| Crystal | Symmetry | Case | Theory | Remark | Net moment [μB/atom] | experiment |
|---|---|---|---|---|---|---|
| V3S2Se4 | P-3m1 | - | rVV10 | - | 0.3 | - |
| MnRuBi4 | P2/m | - | PBEsol | not the ground state | 0.4 | - |
| 1T-VSe2 | P-3m1 | +4.5% shear strain between [1-100] and [11-20] | HISS | doubtful: the cells may be in different spin or electronic states, so their differences needn't come from the stated change | 0.4 | - |
| ordered CuSn0.5Si0.5O3 | Pmm2 | applied [100]–[010] shear of +1.5% | N12 | not the ground state | 0.2 | - |
| CuCd2As2O8 | P-1 | - | PBEsol | - | 0.1 | - |
| Mg2Co3In | Cmmm | - | PBEsol | - | 0.1 | - |
| MnAu2 | Immm | - | PBEsol | - | 1.3 | MnAu2 (I4/mmm): saturation moment per atom = 1.16 μB (in a saturating field, field-induced ferromagnetic state, above 20 kOe) |
| L10 MnPd | P4/mmm | -2.25% uniaxial strain along [110] | LDA (VWN) | - | 0.0 | - |
| ordered CsVBr2.5Cl0.5 | Amm2 | - | vdW-DF2 | not the ground state | 0.6 | - |
| ZrMnCo3Cu | R3m | - | HSE06 | - | 1.4 | - |
| FeIr2Cd3 | P4/mmm | in the unit cell of FeIr2Al3 | PBEsol | - | 0.4 | - |
| Mn4Al3Ge | P4/mmm | - | PBEsol+SOC | - | 0.8 | - |
| SnV3CGe3 | P3m1 | in the unit cell of SnSi3CGe3 | PBEsol+SOC | - | 0.3 | - |
| MnNi5 | Cmmm | on the lattice of TaNi5 | LDA | - | 1.0 | - |
| Ru2Al | P-3m1 | - | HISS | not the ground state | 0.3 | - |
| Co2NiCu3Zn3Al3 | Cmm2 | - | r2SCAN+rVV10 | - | 0.2 | - |
| L12 Ni3Fe | Pm-3m | -1.2% biaxial strain in the (001) plane | r2SCAN+SOC | - | 1.3 | unstrained Fe0.25Ni0.75 (Pm-3m): saturation moment per atom = 1.22 μB (single crystal, 300 K, atomically ordered, volume magnetization) |
| PbMoF6 | R-3 | - | BEEF-vdW | - | 0.2 | - |
| L12 CrPt3 | Pm-3m | (001) in-plane biaxial strain of +0.75% | WC | - | 0.7 | CrPt3 (Pm-3m): net moment = 0.63 μB/atom (from the magnetisation, on an annealed alloy) |
| Fr2MnI4Cl2 | I4/mmm | - | MGGAC | - | 0.4 | - |
| Fe2Ga2S5 | P-3m1 | +2.4% uniaxial strain along [11-20] | r2SCAN+rVV10 | not the ground state | 0.9 | - |
| ordered Ti1.5Hf0.5Cu | P4/mmm | - | HSE06 | - | 0.3 | - |
| VCrB4 | Pmmm | - | r2SCAN+SOC | - | 0.3 | - |
| Ti3V2WRh3Ga3 | Imm2 | - | LDA | - | 0.5 | - |